Calculated properties

* ZnMgSSe (P3m1): CHGNet 0.3.0+D3(BJ) (machine-learned potential) (remark: without LO-TO splitting) ω_max(Γ) 307 1/cm
* In2Cu2O5 (P63/mmc): MACE-MPA-0 (machine-learned potential) formation energy -1.09 eV/atom
* lonsdaleite (C) (P63/mmc), -2% biaxial strain in the (0001) plane: GGA-PBEsol hole conductivity effective mass (directional harmonic mean) 0.451 m_e, average of the two in-plane principal stresses (tension taken as positive) -29.27 GPa [measured: unstrained C (diamond, Fd-3m): hole mass = 0.75 m_e (298 K)]
* ordered Ga0.5Al0.5N (P3m1): GGA-PBE hole conductivity effective mass (directional harmonic mean) 0.660 m_e
* NbPb2LaO6 (Pmm2): SevenNet-l3i5 (machine-learned potential) (remark: without LO-TO splitting) ω_max(Γ) 832 1/cm
* ordered W0.8Mo0.2 (R-3m), -1% biaxial strain in the (0001) plane: GGA-PBEsol a-axis lattice constant 4.408 Å, lattice parameter c 13.77 Å, theoretical density 17.88 g cm⁻³, average nearest-neighbour interatomic distance 2.705 Å, shortest W–neighbor distance in the first coordination shell 2.705 Å, first-shell W bond distance (max.) 2.756 Å
* CdNiY4 (F-43m): GGA-PBE total magnetic moment per atom 0.00 Bohr magnetons per atom
* ZrVC2 (P4/mmm), on the lattice of ZrTaC2: GGA-PBEsol ρλ perpendicular to the c-axis 12.81 10⁻¹⁶ Ω m²
* SnNiCu2 (Amm2), +1% biaxial strain in the (001) plane: GGA-PBEsol mean density of states in a window of roughly ±0.2 eV centred on EF 0.432 states/eV per atom, strain energy 1.551 meV atom⁻¹, average of the two in-plane principal stresses (tension taken as positive) 2.021 GPa
* MoTaN (P4/nmm), +1.6% uniaxial strain along [100]: GGA-PBE atomic volume 12.6 Å^3/atom [measured: unstrained MoTaN (P4/nmm): volume = 12.34 Å³/atom (diffraction)]
* ZnGeN2 (R3m), +1.6% biaxial strain in the (0001) plane, other dimensions held: GGA-PBEsol average nearest-neighbour interatomic distance 1.889 Å, shortest N–neighbor distance in the first coordination shell 1.789 Å, first-shell N bond distance (max.) 2.100 Å
* ScLuTi2O6 (P-3m1), +2.4% biaxial strain in the (10-10) plane: GGA-PBE (remark: doubtful) strain energy 11.17 meV atom⁻¹
* InCo4AuS8 (F-43m), at 4 GPa: HSE calculated bandgap 1.34 eV
* Al2YLaO6 (R32), +1% uniaxial strain along [0001]: GGA-PBE atomic volume 10.9 Å^3/atom
* L12 PdFe3: MACE-MPA-0 (machine-learned potential) modulus of rigidity (Hill average) 39.59 GPa, Hill Young's modulus EH 108.5 GPa, elastic stiffness c11 156.9 GPa, elastic stiffness c12 130.2 GPa, elastic stiffness c44 78.61 GPa, VRH Poisson's ratio 0.370
* SrCaTi2O6 (Fm-3m): r²SCAN atomic volume 11.7 Å^3/atom